1. L12 ScPt3 (Pm-3m): r2SCAN+rVV10 mean atomic volume 16 Å3/atom [measured: volume 15.50 Å³/atom (diffraction)]
2. In2O2Te (I4/mmm): r2SCAN meta-GGA D<sub>calc</sub> 7.285 g/cm3, average nearest-neighbor distance 2.422 Å, unit cell dimension a 3.863 Å, cell length c 11.89 Å, average distance from the In site to its 4 nearest neighbors 2.189 Å
3. Rb<sub>4</sub>FeSbCl<sub>12</sub> (P4/mmm), biaxial ε<sub>∥</sub> = -1%, (001) plane: DFT (PBE) mean atomic volume 31 Å3/atom
4. wurtzite indium(III) antimonide: DFT (PBE) bulk modulus B 37 GPa [measured: InSb (zincblende, F-43m): bulk modulus 47 GPa]
5. WMo3Se8 (Pmm2), +0.75% uniaxial strain along [100]: GFN1-xTB (tight binding) (remark: doubtful: it relaxed to a cell whose proportions differ from the given one's by over 8%) mean atomic volume 20 Å3/atom
6. Co<sub>3</sub>PtGeSi<sub>3</sub> (R3): DFT-LDA (remark: doubtful: it includes the strain energy of another functional's geometry) formation energy -0.5 eV per atom
7. AgBPb (P6<sub>3</sub>/mmc): DFT-LDA formation energy 1.2 eV per atom
8. InGa2AlO6 (R3), -0.75% biaxial strain in the (0001) plane: DFT (PBE) unit cell dimension a 5.085 Å, cell length c 13.84 Å, D<sub>calc</sub> 6.064 g/cm3, average nearest-neighbor distance 1.943 Å, shortest Al–X distance (X in the first shell) 1.882 Å, longest Al–X distance (X = first-shell neighbor) 2.003 Å
9. Ge<sub>2</sub>SbAuTe<sub>5</sub> (P3m1), (0001)-plane biaxial strain: +2%, cell clamped out of plane: rev-vdW-DF2 N(E) within ~0.2 eV of E<sub>F</sub> 0.665 states/eV per atom, elastic strain energy 8.080 meV atom⁻¹, direction-averaged in-plane stress σ<sub>ip</sub> (positive for tension) 2.215 GPa
10. PbCdSSe (R3m), biaxial ε<sub>∥</sub> = +1.5%, (0001) plane: rev-vdW-DF2 mean atomic volume 25 Å3/atom
11. Fe<sub>2</sub>PtNi (Pmmm), +1.2% uniaxial strain parallel to [010]: DFT (PBEsol) longest Pt–X distance (X = first-shell neighbor) 2.625 Å, ⟨ε<sub>⊥</sub>⟩ -0.385 %
12. L12 Ag<sub>3</sub>In: DFT (PBEsol) mean atomic volume 18 Å3/atom [measured: volume 17.79 Å³/atom (diffraction)]
13. WMoS<sub>2</sub>Te<sub>2</sub>, freestanding sheet, biaxial in-plane strain ε = +4%: DFT (PBE) (remark: doubtful) N(E) within ~0.2 eV of E<sub>F</sub> 0.216 states/eV per atom
14. Co<sub>3</sub>Cu<sub>4</sub>Al (P3m1): SevenNet-0 (machine-learned potential) mean atomic volume 12 Å3/atom
15. Fe<sub>9</sub>Pt<sub>2</sub>Ni (P4/mmm): EAM (force field) (remark: doubtful: it relaxed to a cell whose proportions differ from the given one's by over 8%; without LO-TO splitting) highest phonon wavenumber at q = 0 (without LO–TO splitting) 320 cm⁻¹
16. argutite (germanium oxide), (001)-plane biaxial strain: +2%, cell clamped out of plane: DFT (PBE) (remark: doubtful) total (electronic + ionic) dielectric constant 19 [measured: unstrained GeO2 (P42/mnm): static permittivity 14.5 (single crystal, in the basal plane, infrared reflectance)]